Calculated properties

tetragonal NbZrPb2O6 [P4/mmm, tetragonal] / SevenNet-0 (machine-learned potential) / shear modulus (Hill average): 58.41 GPa / Young's modulus (Hill average): 156.2 GPa / elastic constant C11: 232.7 GPa / elastic constant C12: 150.8 GPa / elastic constant C13: 96.05 GPa / elastic constant C33: 291.3 GPa
Sc2YN3 [I4/mmm] / PET-OMat-S (machine-learned potential) / shear modulus (Hill average): 133.6 GPa / Young's modulus (Hill average): 319.0 GPa / elastic constant C11: 355.5 GPa / elastic constant C12: 73.52 GPa / elastic constant C13: 89.39 GPa / elastic constant C33: 347.8 GPa
cubic magnesium germanide / CHGNet 0.3.0 (machine-learned potential) / shear modulus (Hill average): 15.41 GPa / Young's modulus (Hill average): 42.79 GPa / elastic constant C11: 87.40 GPa / elastic constant C12: 51.95 GPa / elastic constant C44: 14.04 GPa / Poisson's ratio (Hill average): 0.388 [observed: shear modulus = 46.9 GPa (single crystal, isotropic average of measured single-crystal elastic constants), C11 = 118 GPa (single crystal, 298 K, adiabatic), C12 = 23 GPa (single crystal, 298 K, adiabatic), C44 = 47 GPa (single crystal, 298 K, adiabatic)]
trigonal ordered CuGa0.5In0.5O2 [P-3m1, trigonal] / MACE-MPA-0 (machine-learned potential) / shear modulus (Hill average): 43.81 GPa / Young's modulus (Hill average): 118.1 GPa / elastic constant C11: 176.9 GPa / elastic constant C12: 83.61 GPa / elastic constant C13: 87.24 GPa / elastic constant C33: 336.9 GPa
SnGe2O6 [C222], on the lattice of Ti2SnO6 / DFT (PBEsol) / shear modulus (Hill average): 29.57 GPa / Young's modulus (Hill average): 75.43 GPa
rhombohedral AlCuC2O6 [R-3, rhombohedral] / r2SCAN meta-GGA / shear modulus (Hill average): 28.42 GPa / Young's modulus (Hill average): 78.52 GPa / elastic constant C11: 272.2 GPa / elastic constant C12: 86.46 GPa / elastic constant C13: 59.15 GPa
monoclinic Ga6As5Sb [Cm, monoclinic] / PET-OMat-S (machine-learned potential) / shear modulus (Hill average): 35.13 GPa / Young's modulus (Hill average): 86.70 GPa / Poisson's ratio (Hill average): 0.234 / Vickers hardness (empirical estimate): 5.305 GPa / longitudinal speed of sound in a polycrystal: 4.455 km/s / transverse speed of sound in a polycrystal: 2.625 km/s
4H-Ge [P63/mmc] / Tersoff (force field) / shear modulus (Hill average): 58.07 GPa / Young's modulus (Hill average): 138.8 GPa / elastic constant C11: 156.7 GPa / elastic constant C12: 39.44 GPa / elastic constant C13: 31.26 GPa / elastic constant C33: 164.9 GPa [observed: Ge (Fd-3m): shear modulus = 54.5 GPa (isotropic aggregate from single-crystal elastic constants); Ge (diamond, Fd-3m): Young's modulus = 137.1 GPa (single crystal, in the (111) plane)]
CdHgSe2 [P-4m2] / DFT (PBEsol) / shear modulus (Hill average): 14.70 GPa / Young's modulus (Hill average): 40.29 GPa / elastic constant C11: 76.72 GPa / elastic constant C12: 32.62 GPa / elastic constant C13: 46.35 GPa / elastic constant C33: 62.28 GPa
trigonal TiSiC2 [P3m1, trigonal] / MACE-MPA-0 (machine-learned potential) / shear modulus (Hill average): 73.25 GPa / Young's modulus (Hill average): 193.0 GPa / elastic constant C11: 312.0 GPa / elastic constant C12: 134.3 GPa / elastic constant C13: 102.3 GPa / elastic constant C33: 288.0 GPa
trigonal Al2Ga3InN6 [P3m1, trigonal] / PET-OMAD-S (machine-learned potential) / shear modulus (Hill average): 91.09 GPa / Young's modulus (Hill average): 232.7 GPa / elastic constant C11: 304.4 GPa / elastic constant C12: 119.3 GPa / elastic constant C13: 92.06 GPa / elastic constant C33: 354.2 GPa
Si5Ge3Sn2 [R3m] / MACE-MPA-0 (machine-learned potential) / shear modulus (Hill average): 31.90 GPa / Young's modulus (Hill average): 83.17 GPa / elastic constant C11: 113.5 GPa / elastic constant C12: 48.88 GPa / elastic constant C13: 44.37 GPa / elastic constant C33: 134.2 GPa
tetragonal ZnBaSbF [P4/nmm, tetragonal], same cell size and shape as BaZnAsF / DFT (PBE) / shear modulus (Hill average): 20.44 GPa / Young's modulus (Hill average): 55.83 GPa / elastic constant C11: 119.8 GPa / elastic constant C12: 56.13 GPa / elastic constant C13: 54.82 GPa / elastic constant C33: 74.46 GPa
diamond cubic silicon [Fd-3m, cubic] / DFT-LDA / shear modulus (Hill average): 65.50 GPa / Young's modulus (Hill average): 160.3 GPa / elastic constant C11: 163.5 GPa / elastic constant C12: 63.33 GPa / elastic constant C44: 78.36 GPa [observed: shear modulus = 63.7 GPa (diamond cubic, 300 K, square root of c44(c11-c12)/2 from single-crystal constants), Young's modulus = 179 GPa (diamond cubic, 298 K), C11 = 165.64 GPa (diamond, single crystal), C12 = 63.9 GPa (cubic, single crystal, 298 K), C44 = 79 GPa (diamond, single crystal, 298 K, p-type, 160 ohm cm, Debye-Sears effect)]
trigonal Mg2PI [P3m1, trigonal] / DFT (PBE) / shear modulus (Hill average): 18.59 GPa / Young's modulus (Hill average): 48.89 GPa / elastic constant C11: 90.44 GPa / elastic constant C12: 24.84 GPa / elastic constant C13: 19.20 GPa
wurtzite MgO [P63mc] / r2SCAN meta-GGA / shear modulus (Hill average): 47.64 GPa / Young's modulus (Hill average): 126.7 GPa / elastic constant C11: 208.9 GPa / elastic constant C12: 108.7 GPa / elastic constant C13: 103.3 GPa [observed: MgO (Fm-3m): Young's modulus = 310 GPa (ceramic, 298 K); MgO (cubic, Fm-3m): shear modulus = 128 GPa (polycrystal, 293 K)]
orthorhombic NbFePb2O6 [Amm2, orthorhombic] / PET-OMat-S (machine-learned potential) / shear modulus (Hill average): 35.42 GPa / Young's modulus (Hill average): 94.68 GPa
orthorhombic ZnSrF4 [Cmc21, orthorhombic] / DFT (PBEsol) / shear modulus (Hill average): 26.66 GPa / Young's modulus (Hill average): 71.02 GPa / Poisson's ratio (Hill average): 0.332 / longitudinal speed of sound in a polycrystal: 4.778 km/s / transverse speed of sound in a polycrystal: 2.396 km/s
tetragonal IrMnTi2 [P4/mmm, tetragonal] / SevenNet-l3i5 (machine-learned potential) / shear modulus (Hill average): 51.63 GPa / Young's modulus (Hill average): 140.5 GPa / elastic constant C11: 227.2 GPa / elastic constant C12: 160.2 GPa / elastic constant C13: 132.3 GPa / elastic constant C33: 210.8 GPa
monoclinic LuYCe2O6 [Pm, monoclinic] / MACE-MPA-0 (machine-learned potential) / shear modulus (Hill average): 25.73 GPa / Young's modulus (Hill average): 72.04 GPa / Poisson's ratio (Hill average): 0.400 / longitudinal speed of sound in a polycrystal: 4.576 km/s / transverse speed of sound in a polycrystal: 1.868 km/s / elastic Debye temperature: 258.7 K
monoclinic Ni3PdSi4 [Pm, monoclinic] / PET-OMat-S (machine-learned potential) / shear modulus (Hill average): 60.41 GPa / Young's modulus (Hill average): 160.7 GPa / Poisson's ratio (Hill average): 0.330 / longitudinal speed of sound in a polycrystal: 6.119 km/s / transverse speed of sound in a polycrystal: 3.080 km/s / elastic Debye temperature: 438.8 K
trigonal ZrNb2Sr3O9 [P-3m1, trigonal] / SevenNet-l3i5 (machine-learned potential) / shear modulus (Hill average): 64.59 GPa / Young's modulus (Hill average): 171.4 GPa / elastic constant C11: 247.5 GPa / elastic constant C12: 113.0 GPa / elastic constant C13: 134.0 GPa / elastic constant C33: 227.4 GPa
trigonal ordered InP0.5As0.5 [P3m1, trigonal] / GFN1-xTB (tight binding) / shear modulus (Hill average): 19.71 GPa / Young's modulus (Hill average): 53.32 GPa / elastic constant C11: 88.44 GPa / elastic constant C12: 48.39 GPa / elastic constant C13: 40.32 GPa / elastic constant C33: 109.1 GPa
tetragonal GaCuRu [I4mm, tetragonal] / PET-OMAD-S (machine-learned potential) / shear modulus (Hill average): 46.50 GPa / Young's modulus (Hill average): 128.6 GPa / elastic constant C11: 196.0 GPa / elastic constant C12: 175.3 GPa / elastic constant C13: 168.4 GPa / elastic constant C33: 231.6 GPa